Computed values

PBEsol run on WVN2 (Imm2, no. 44) finished: density of states within about 0.2 eV of the Fermi level = 0.490 states/eV per atom, mean Fermi velocity = 4.090 10⁵ m/s, shear modulus (Hill average) = 250.7 GPa, Young's modulus (Hill average) = 618.2 GPa, Drude plasma energy (mean over directions) = 5.221 eV, resistivity times mean free path, ρλ (mean over directions) = 8.150 10⁻¹⁶ Ω m²
GW (G0W0 from PBE) run on AlH3 (R-3c) finished: computed band gap = 4.61 eV; vs experimental value: optical gap 3.72 eV (powder, UV-vis diffuse reflectance absorption edge)
PBEsol run on Sn3Sb2 (P-3m1, no. 164) finished: density of states within about 0.2 eV of the Fermi level = 0.484 states/eV per atom
PBEsol run on CdTe (cadmium telluride), +0.5% isotropic strain within the (001) plane finished: volume = 34.3 Å³ per atom; vs experimental value: unstrained CdTe (F-43m): volume 34.01 Å³/atom (diffraction)
GFN1-xTB (tight binding) run on 3C-silicon carbide (F-43m, no. 216), +2% [001] uniaxial strain finished: volume = 11.4 Å³ per atom; vs experimental value: unstrained SiC (F-43m): volume 10.35 Å³/atom (diffraction)
rigid-ion Morse (force field) run on ZnMgO2 (P3m1, no. 156), -0.75% isotropic strain within the (0001) plane finished: volume = 11.8 Å³ per atom
PBE run on Rb2SiF6 (rubidium hexafluorosilicate) (Fm-3m, no. 225) finished: volume = 17.8 Å³ per atom
MACE-MPA-0 (machine-learned potential) run on TaW3 (P4_2/mmc, no. 131) finished: shear modulus (Hill average) = 84.01 GPa, Young's modulus (Hill average) = 227.4 GPa, elastic constant C11 = 470.9 GPa, elastic constant C12 = 163.6 GPa, elastic constant C13 = 164.9 GPa, elastic constant C33 = 401.3 GPa
r²SCAN run on WVCP (R3m, no. 160) finished: resistivity times mean free path, ρλ (in the basal plane) = 10.67 10⁻¹⁶ Ω m², resistivity times mean free path, ρλ (along c) = 20.72 10⁻¹⁶ Ω m²
PBEsol run on rocksalt calcium selenide, +1% isotropic strain within the (001) plane finished: lowest optical phonon at the zone centre (negative if imaginary) = 168.8 cm⁻¹, mean lattice thermal conductivity at 300 K = 13.28 W/(m K), lattice thermal conductivity across the c axis at 300 K = 12.60 W/(m K), lattice thermal conductivity along the c axis at 300 K = 14.64 W/(m K), mean lattice thermal conductivity at 300 K with a single isotope of each element = 14.39 W/(m K)
PBEsol run on InGaP2 (P3m1) finished: formation energy = -0.26 eV per atom
PET-OMat-S (machine-learned potential) run on In2AlP3 (I-4m2) finished: mean lattice thermal conductivity at 300 K = 29.61 W/(m K), lattice thermal conductivity across the c axis at 300 K = 32.91 W/(m K), mean lattice thermal conductivity at 300 K with a single isotope of each element = 29.69 W/(m K)
LDA run on Al4P3As (P-4m2) (remark: doubtful: it includes the strain energy of another functional's geometry) finished: formation energy = -0.56 eV per atom
PBEsol run on Nb2HfCN2 (P-3m1, no. 164) finished: phonon-limited resistivity at 300 K = 42.1 μΩ cm
GLLB-SC run on Li3Sb (Fm-3m), -0.8% uniaxial strain along [110] finished: hole mass (harmonic mean over directions) = 0.321 m_e
PW91 run on B32 lithium aluminide, -3% [111] uniaxial strain (remark: doubtful) finished: Drude plasma energy (in the basal plane) = 3.359 eV
PBEsol run on layered RhLiO2 finished: static dielectric constant = 23.1
PBEsol run on rutile-type iridium oxide, +2.4% isotropic strain within the (001) plane finished: volume = 10.8 Å³ per atom; vs experimental value: unstrained IrO2 (P42/mnm): volume 10.68 Å³/atom (diffraction)
rev-vdW-DF2 run on Hf2NbC2N (I4mm) finished: density of states within about 0.2 eV of the Fermi level = 0.283 states/eV per atom
PBEsol run on GaN (gallium nitride) finished: bulk modulus = 188 GPa; vs experimental value: bulk modulus 188 GPa (hexagonal)
r²SCAN run on rocksalt silver bromide finished: volume = 24.2 Å³ per atom; vs experimental value: volume 24.04 Å³/atom (diffraction)
PBEsol run on InSb (indium antimonide), at p = 8 GPa finished: lattice constant a = 6.233 Å, density = 6.489 g/cm³, mean distance to the nearest neighbour = 2.699 Å, shortest distance from Sb to its first shell of neighbours = 2.699 Å, longest distance from Sb to its first shell of neighbours = 2.699 Å, change in volume = -12.70 %; vs experimental value: InSb (F-43m) at ambient pressure: density 5.775 g/cm³ (298 K); InSb (zincblende, F-43m) at ambient pressure: a = 6.479 Å
PBEsol run on ScAlN2 (P3m1) finished: lowest optical phonon at the zone centre (negative if imaginary) = 114.0 cm⁻¹, mean lattice thermal conductivity at 300 K = 59.17 W/(m K), lattice thermal conductivity across the c axis at 300 K = 71.00 W/(m K), lattice thermal conductivity along the c axis at 300 K = 35.51 W/(m K), mean lattice thermal conductivity at 300 K with a single isotope of each element = 59.20 W/(m K)
PET-OMAD-S (machine-learned potential) run on AlB2 (P6/mmm) finished: bulk modulus = 185 GPa; vs experimental value: bulk modulus 170 GPa